Gd3RbK2S6 (space group C2/m) was studied in PBEsol+U, where its largest spin moment on one atom equals 6.867 μB.
Within MGGAC, MoAlO₄ (space group Cmmm) (lattice fixed to that of MoInO₄) is found to have a largest spin moment on one atom of 0.955 μB.
MgMn₂Zn₄O₇ (space group R3m) was studied in HSE06 hybrid DFT (remark: not the ground state), where its largest spin moment on one atom equals 4.237 μB.
Within r2SCAN+rVV10, BaRuAsO₆ (space group P312) (remark: not the ground state) is found to have a largest spin moment on one atom of 1.730 μB.
Within HSE06 hybrid DFT, MnNiO2 (space group Cmmm) (at 4 GPa) is found to have a largest spin moment on one atom of 4.404 μB.
Fr2Mn2BrCl5 (space group Amm2) (+1.6% uniaxial strain along [100]) was studied in r2SCAN meta-GGA (remark: not the ground state), where its largest spin moment on one atom equals 4.564 μB, its energy relative to the unstrained cell equals 1.122 meV/atom and its uniaxial stress, positive in tension equals 0.726 GPa.
Within revPBE0, HfVI₆ (space group P3̄1m) (remark: not the ground state) is found to have a largest spin moment on one atom of 2.606 μB.
Within r2SCAN meta-GGA, BaFeZnF₆ (space group P312) is found to have a largest spin moment on one atom of 3.595 μB.
TbAgTe₂ (space group P4̄2₁m) was studied in r2SCANh, where its largest spin moment on one atom equals 6.009 μB.
Within DFT-LDA, manganese telluride (space group I4̄m2) is found to have a largest spin moment on one atom of 4.444 μB. Measurements on MnTe (NiAs type, P63/mmc) find an ordered moment of 5 μB (for Mn).
NaDyS₂ (space group R3̄m) (-1% biaxial strain parallel to (112̄0)) was studied in MS1, where its largest spin moment on one atom equals 4.761 μB.
Within DFT (PBEsol), Zn₅NiO₆ (space group C2/m) ([100], [010] shear strain component = +3%) is found to have a largest spin moment on one atom of 1.529 μB, an energy relative to the unstrained cell of 1.891 meV/atom and a shear stress of 2.112 GPa.
Ba₂CrSbO₆ (space group Fm3̄m) (-0.75% biaxial strain parallel to (111)) was studied in DFT (PBEsol), where its largest spin moment on one atom equals 2.473 μB, its energy relative to the unstrained cell equals 1.564 meV/atom and its mean in-plane stress, positive in tension equals -2.618 GPa.
CsErS₂ (space group R3̄m) was studied in HSEsol, where its largest spin moment on one atom equals 2.996 μB.
Within HSE06 hybrid DFT, MnFe₅ (space group F4̄3m) (at a pressure of 5 GPa) is found to have a largest spin moment on one atom of 3.966 μB.
Within r2SCAN+rVV10, SnMn₂S₆ (space group P3̄m1) (lattice fixed to that of TiMn₂S₆) is found to have a largest spin moment on one atom of 3.128 μB.
MnZnCl2 (space group C2/m) (on the lattice of MnHgCl2) was studied in HSE06 hybrid DFT (remark: doubtful: it relaxed to a cell whose proportions differ from the given one's by over 8%), where its largest spin moment on one atom equals 4.622 μB.
NaTlFe₂Se₄ (space group C2) was studied in mTASK, where its largest spin moment on one atom equals 3.505 μB.
CsVF3 (space group Pm-3m) was studied in PBEsol+SOC, where its largest spin moment on one atom equals 2.631 μB and its largest orbital moment on one atom, in size equals 0.044 μB.
LiFe₂IO₆ (space group R3) (lattice fixed to that of LiNi₂IO₆) was studied in r2SCAN meta-GGA, where its largest spin moment on one atom equals 3.865 μB.
RbCeS₂ (space group R3̄m) (uniaxial strain ∥ [11̄00]: -1.2%) was studied in DFT (PBEsol), where its largest spin moment on one atom equals 0.894 μB, its energy relative to the unstrained cell equals 0.781 meV/atom and its uniaxial stress, positive in tension equals -0.721 GPa.
Cu₂NiSnO₄ (space group P2/m) was studied in r2SCAN meta-GGA, where its largest spin moment on one atom equals 1.661 μB.
CsCoO₂ (space group P4/nmm) was studied in HSE06 hybrid DFT (remark: not the ground state), where its largest spin moment on one atom equals 2.929 μB. As measured, CsCoO2 (Cmce) has an ordered moment of 2.628 μB (for Co, 300 K, neutron powder diffraction).
AgCr₂BiF₈ (space group I422) was studied in M06-2X, where its largest spin moment on one atom equals 3.748 μB.
SbCrO₃ (space group R3c) was studied in DFT (PBEsol), where its largest spin moment on one atom equals 2.362 μB.
K2MnCl4Br2 (space group I4/mmm) (+1.2% biaxial strain in the (001) plane) was studied in DFT (PBEsol), where its largest spin moment on one atom equals 2.824 μB, its energy relative to the unstrained cell equals 0.468 meV/atom and its mean in-plane stress, positive in tension equals 0.232 GPa.
SrCuF₄ (space group I4/mcm) was studied in r2SCAN meta-GGA, where its largest spin moment on one atom equals 0.774 μB.
Within DFT (PBEsol), CaCoOS (space group Cmc2₁) is found to have a largest spin moment on one atom of 1.791 μB. In the lab, CaCoOS (P63mc) shows an ordered moment of 2.72 μB (for Co, 8 K, neutron powder diffraction).
TiAlO₃ (space group R3̄) (-0.5% biaxial strain parallel to (0001)) was studied in HSE06 hybrid DFT (remark: doubtful: the cells may be in different spin or electronic states, so their differences needn't come from the stated change), where its largest spin moment on one atom equals 0.876 μB.
Within HLE16, Mn₃ZnS₂Te₂ (space group Pm) is found to have a largest spin moment on one atom of 4.574 μB.
KErS₂ (space group R3̄m) was studied in WC (remark: not the ground state), where its largest spin moment on one atom equals 2.715 μB.
ErLuV₂O₈ (space group I4̄) was studied in r2SCAN meta-GGA, where its largest spin moment on one atom equals 2.961 μB.